{"formula": "YAG (Y3Al5O12)", "sg": "Ia-3d, No. 230", "xc": "DFT-LDA", "remark": "of the electrons alone, at long wavelengths", "real part of the refractive index": 1.91, "birefringence Δn": 0.000, "observed": "refractive index 1.83 (cubic, single crystal, at 589 nm, synthetic)"}
{"formula": "Y2Mo4O15", "sg": "P21/c, No. 14", "xc": "BEEF-vdW", "theoretical smallest direct band-gap energy E_g,dir [eV]": 3.42}
{"formula": "rock salt SrTe", "xc": "DFT (PBEsol)", "formation energy [eV/atom]": -1.74}
{"formula": "α-KNO3", "sg": "Pnma, No. 62", "xc": "BLYP", "total (electronic + ionic) dielectric constant": 5.1, "observed": "static permittivity 4.37 (powder, 293 K, radio-frequency dielectric measurement)"}
{"formula": "Sc5Pb3", "sg": "P63/mcm, No. 193", "xc": "B3LYP", "volume per atom [Å³/atom]": 24.9, "observed": "volume 23.90 Å³/atom (diffraction)"}
{"formula": "BiPS4", "sg": "Ibca, No. 73", "case": "after r2SCAN+rVV10 structural relaxation", "xc": "G0W0 from r2SCAN, plus r2SCAN's shift by spin-orbit coupling", "theoretical VBM–CBM gap [eV]": 2.11}
{"formula": "K2Mg(CO3)2", "sg": "R-3m", "xc": "r2SCAN+D4", "elastic tensor component C33 [GPa]": 66.6, "elastic tensor component C44 [GPa]": 9.4, "elastic tensor component C66 [GPa]": 64.1}
{"formula": "AuTeI", "sg": "P21/c, No. 14", "xc": "r2SCAN meta-GGA", "lattice parameter a [Å]": 7.676, "lattice constant b [Å]": 7.826, "c [Å]": 7.300, "unit cell parameter beta [degrees]": 105.89, "observed": "a = 7.313, b = 7.624, c = 7.255 Å (crystal structure determination, on the paper's own axes)"}
{"formula": "scheelite-type NaIO4", "sg": "I41/a", "xc": "r2SCAN0", "ion-clamped dielectric constant": 2.73}
{"formula": "3C-SiC", "sg": "F-43m", "xc": "r2SCAN meta-GGA", "elastic tensor component C33 [GPa]": 414, "elastic tensor component C44 [GPa]": 261, "elastic tensor component C66 [GPa]": 261, "observed": "C44 256 GPa (β, single crystal, 298 K)"}
{"formula": "HgSO4", "sg": "Pmn21, No. 31", "xc": "r2SCAN+D3", "lattice parameter a [Å]": 6.621, "lattice constant b [Å]": 4.760, "c [Å]": 4.817, "observed": "a = 6.572, b = 4.778, c = 4.812 Å (diffraction, on the paper's own axes)"}
{"formula": "delta-MoN", "sg": "P63mc", "xc": "HSEsol", "spin magnetic moment μ_S on the molybdenum atom [μ_B]": 0.00}
{"formula": "AlO(OH)", "sg": "Pmn21", "xc": "BEEF-vdW", "volume per atom [Å³/atom]": 7.4, "observed": "volume 7.05 Å³/atom (diffraction)"}
{"formula": "kagome-staircase Ni3V2O8", "xc": "HSE06 hybrid DFT", "theoretical smallest direct band-gap energy E_g,dir [eV]": 4.15, "observed": "band gap 2.35 eV (Kagome staircase, commensurate antiferromagnetic state, single crystal, 1.6 K, optical absorption)"}
{"formula": "rock salt BaO", "sg": "Fm-3m, No. 225", "xc": "DFT (PBE)", "remark": "of the electrons alone, at long wavelengths", "real part of the refractive index": 2.04, "birefringence Δn": 0.000, "observed": "refractive index 1.98 (rock-salt, at 589 nm)"}
{"formula": "Heusler Ni2MnSn", "xc": "PBE+D3", "lattice parameter a [Å]": 5.991, "observed": "a = 6.046 Å (L2_1 Heusler austenite)"}
{"formula": "tetragonal KN3", "sg": "I4/mcm", "xc": "PBE0", "remark": "of the electrons alone, at long wavelengths", "real part of the refractive index": 1.55, "birefringence Δn": 0.217, "observed": "size of the birefringence 0.14 (at 589 nm, approximate value)"}
{"formula": "EuZn2P2", "sg": "P-3m1, No. 164", "xc": "DFT (PBE)", "volume per atom [Å³/atom]": 19.9}
{"formula": "Ba3NiTa2O9", "sg": "P-3m1", "xc": "PBE+D3", "remark": "of the electrons alone, at long wavelengths", "real part of the refractive index": 2.32, "birefringence Δn": 0.00660}
{"formula": "Zr2Ga", "sg": "I4/mcm, No. 140", "xc": "DFT (PBE)", "formation energy [eV/atom]": -0.47, "observed": "formation enthalpy -160.2 kJ/mol, or -0.5535 eV/atom (powder, high-temperature direct synthesis calorimetry)"}
{"formula": "gaspéite (NiCO3)", "xc": "revPBE", "theoretical smallest direct band-gap energy E_g,dir [eV]": 1.72}
{"formula": "kesterite Cu2ZnGeSe4", "case": "at the r²SCAN equilibrium geometry", "xc": "r2SCANh", "theoretical smallest direct band-gap energy E_g,dir [eV]": 0.91, "observed": "band gap 1.38 eV (powder, diffuse reflectance)"}
{"formula": "MgAgAs-type ErPdSb", "xc": "revPBE", "bulk modulus K [GPa]": 85}
{"formula": "Na2ZnGe2Se6", "sg": "I4/mcm, No. 140", "xc": "HSE06+D3", "volume per atom [Å³/atom]": 24.2, "observed": "volume 25.62 Å³/atom (293 K, diffraction)"}
{"formula": "cubic Laves phase CaAl2", "xc": "BEEF-vdW, with its ensemble's spread", "formation energy [eV/atom]": -0.32, "observed": "formation enthalpy -100 kJ/mol"}
{"formula": "TmPO4", "sg": "I41/amd, No. 141", "xc": "RPBE", "remark": "the highest of several in any direction", "ω_LO(q → 0) [cm⁻¹]": 1124}
{"formula": "Fe3Al2Si3O12", "sg": "Ia-3d, No. 230", "xc": "LAK", "volume per atom [Å³/atom]": 9.7, "observed": "volume 9.57 Å³/atom (293 K, diffraction)"}
{"formula": "SrB6", "sg": "Pm-3m, No. 221", "xc": "r2SCAN-L", "formation energy [eV/atom]": -0.51, "observed": "formation enthalpy -50.4 kcal/mol (298 K)"}
{"formula": "Be4Si2O7(OH)2", "sg": "Cmc21, No. 36", "xc": "optB88-vdW", "formation energy [eV/atom]": -2.68}
{"formula": "hexagonal YAlO3", "sg": "P63/mmc", "xc": "HSE06 hybrid DFT", "theoretical VBM–CBM gap [eV]": 5.37}
{"formula": "Sb2O5", "sg": "C2/c, No. 15", "xc": "DFT (PBEsol)", "theoretical smallest direct band-gap energy E_g,dir [eV]": 0.76}
{"formula": "LuFe2O4", "sg": "R-3m", "xc": "DFT-LDA", "spin magnetic moment μ_S on the iron atom [μ_B]": 3.15}